DFT results

r2SCAN+rVV10 run on CaSnF6 (Fm-3m) finished: computed bandgap energy = 6.63 eV
r2SCAN+rVV10 run on HfMo₂O₈ (P3̄1m, No. 162), spin-unpolarized finished: heat of formation = -2.56 eV/atom
r2SCAN+rVV10 run on B2 TiCo (Pm-3m) finished: volumetric mass density = 6.71 g/cm3, energy relative to competing phases = -79 meV per atom, cohesive energy of the solid = 5.36 eV/atom, density of states at the Fermi level = 0.58 per eV per atom
HSE06+D3 run on L-SbOF (Pnma, No. 62) finished: average volume per atom = 16.1 Å3/atom; vs experiment: volume = 16.62 Å³/atom (diffraction)
DFT-r2SCAN run on Co16Si15P (Fm-3m) finished: computed bandgap energy = 0.00 eV
DFT-r2SCAN run on La3PdCu5 (P-62m) finished: heat of formation = -0.22 eV/atom
DFT-r2SCAN run on TiMn₂Al₅ (P4/mmm, No. 123) finished: net spin moment = 0.77 Bohr magnetons per atom
r2SCAN, without spin-orbit coupling, over all directions run on Ag2MgSiS4 (Pc) finished: electron effective mass = 0.26 m_e
the study of doping limits (r2SCAN+rVV10, against HSE06's band edges) run on PbSnTe₂ (P4/mmm, No. 123) finished: E_pin(p-type) − E_VBM = -0.83 eV, upper limit of the Fermi level under n-type doping, measured down from the CBM = 0.38 eV
DFT-r2SCAN run on LaMg₄Ni (Pmma, No. 51) finished: surface energy γ of the lowest-energy face in its most stable termination = 0.88 J/m², Φ (lowest-energy face, lowest-energy termination) = 3.27 eV
DFT-r2SCAN run on MgZr31Ga16 (Fmm2) finished: volumetric mass density = 6.74 g/cm3, energy relative to competing phases = 18 meV per atom, cohesive energy of the solid = 5.16 eV/atom, density of states at the Fermi level = 0.86 per eV per atom
HSE06+D3 run on Pb₉TiO₁₁ (P4, No. 75) finished: heat of formation = -1.31 eV/atom